## In3As2Sb (I-4m2)
MACE-MPA-0 (machine-learned potential) results
volume: 31.8 Å³ per atom

## Al3PAsSb (P3m1), +1% uniaxial strain along [11-20]
PET-OMAD-S+D3(BJ) (machine-learned potential) results
volume: 23.3 Å³ per atom

## Ba2GdB16C2 (P4/mmm)
PBE+U results
volume: 10.3 Å³ per atom

## Al2Cd (I4/mmm)
PBE+D3(BJ) results
volume: 18.0 Å³ per atom

## HgCdSeTe (Pmm2), -4.5% biaxial strain in the (010) plane
DFT-PBEsol results
volume: 30.0 Å³ per atom

## In (P63/mmc)
PET-OMat-S (machine-learned potential) results
volume: 27.6 Å³ per atom
experimental value: In (I4/mmm): volume = 25.49 Å³/atom (diffraction)

## SnSiC2 (P-4m2), +1.6% biaxial strain in the (001) plane
MACE-MPA-0 (machine-learned potential) results
volume: 13.5 Å³ per atom

## CoPdGe2 (P21)
DFT-PBEsol results
volume: 13.8 Å³ per atom

## In2AlAs2Sb (Imm2)
PET-MAD-S 1.6 (machine-learned potential) results
volume: 28.6 Å³ per atom

## Ru3Ni2 (P4/mmm)
SevenNet-0 (machine-learned potential) results
volume: 12.8 Å³ per atom

## Sr2H2ClBr (P4mm)
AM05 results
volume: 20.5 Å³ per atom

## CoPtSi2 (P2_1), +2.25% biaxial strain in the (010) plane
DFT-PBEsol results
volume: 12.7 Å³ per atom

## ZrNbSi2 (Pmmm)
DFT-PBE results
volume: 17.0 Å³ per atom

## L10 NiFe, +2% biaxial strain in the (001) plane
SevenNet-l3i5 (machine-learned potential) results
volume: 11.4 Å³ per atom
experimental value: unstrained NiFe (P4/mmm): volume = 11.49 Å³/atom (diffraction)

## rorisite (CaFCl) (P4/nmm)
SCAN results
volume: 17.0 Å³ per atom
experimental value: volume = 17.23 Å³/atom (diffraction)

## GaInBN3 (P3m1)
PET-MAD-S 1.6 (machine-learned potential) results
volume: 10.9 Å³ per atom

## Pb2ZrTiO6 (Pmm2)
AM05+U results
volume: 13.7 Å³ per atom

## CdZnTe2 (P-4m2)
PBE+D3 results
volume: 31.5 Å³ per atom

## W3MoO12 (I4mm)
DFT (LDA) results
volume: 13.7 Å³ per atom

## VWS4 (P-6m2)
PBE+D3(BJ) results
volume: 16.9 Å³ per atom

## B20 CrSi
PET-OMAD-S (machine-learned potential) results
volume: 11.7 Å³ per atom
experimental value: volume = 12.33 Å³/atom (diffraction)

## Sn2CGe (P3m1)
DFT-PBE results
volume: 23.1 Å³ per atom

## Na3N (P6/mmm)
DFT-PBEsol results
volume: 20.0 Å³ per atom
experimental value: Na3N (Pm-3m): volume = 26.37 Å³/atom (293 K, diffraction)

## TaSi6C5Ge2 (R3m)
GFN1-xTB (tight binding) results
volume: 14.9 Å³ per atom

## CdTe, -4.5% uniaxial strain along [111]
Stillinger-Weber (force field) results
volume: 33.6 Å³ per atom
experimental value: unstrained CdTe (F-43m): volume = 34.01 Å³/atom (diffraction)

## FePtSb (P-62m)
SevenNet-l3i5 (machine-learned potential) results
volume: 16.7 Å³ per atom

## MgZn3O4 (P3m1), -1% uniaxial strain along [0001]
PET-MAD-S 1.6 (machine-learned potential) results
volume: 11.8 Å³ per atom

## FeTe (Cmme), -1.2% biaxial strain in the (001) plane
rev-vdW-DF2 results
volume: 21.5 Å³ per atom
experimental value: unstrained FeTe (P63/mmc): volume = 17.67 Å³/atom (diffraction)

## In3GaO6 (R3), +1.2% biaxial strain in the (0001) plane
r2SCAN+D3(BJ) results
volume: 11.9 Å³ per atom

## BaSrTi2O6 (P4/mmm), +0.5% uniaxial strain along [001]
PET-MAD-S 1.6 (machine-learned potential) results
volume: 12.4 Å³ per atom

## Ru
DFT (LDA) results
volume: 13.2 Å³ per atom
experimental value: volume = 13.55 Å³/atom (diffraction)

## NbOCl3 (P4_2/mnm)
r2SCAN+D3(BJ) results
volume: 22.6 Å³ per atom
experimental value: volume = 23.40 Å³/atom (diffraction)